Computed values

Formula, Symmetry, System, Functional, Average volume per atom [Å3/atom], measured
tetragonal Rh₂ScTe₂Yb, P-4m2, +0.5% biaxial strain parallel to (001), DFT-r2SCAN, 22, -
tetragonal O₇Sc₂Sr₃, I4/mmm, +0.75% biaxial strain parallel to (001), MACE-MPA-0 (machine-learned potential), 15, -
Mo5Fe3Ni2, Cm, at 10 GPa, DFT-r2SCAN, 13, -
WSSe, P3m1, +0.75% biaxial strain in the (0001) plane, rev-vdW-DF2, 19, -
PbZrSi2O7, C2, -, DFT-PBEsol, 13, -
tetragonal Cu₂MnPt, P4/mmm, -, DFT-PBEsol, 13, -
Li9NTe3, Pm-3m, -, DFT (LDA), 16, -
trigonal Mo₃NbSe₆Te₂, P3m1, -, r2SCAN+D3(BJ), 22, -
tetragonal Cd₂Hg₂Te₅Zn, I-4m2, -, AM05, 34, -
rhombohedral CdCl₂, R-3m, -, rev-vdW-DF2, 25, volume = 24.94 Å³/atom (diffraction)
PbSiC2, R3m, -, rev-vdW-DF2, 15, -
EuTi4Fe8, I4/mmm, -, PBE+U, 14, -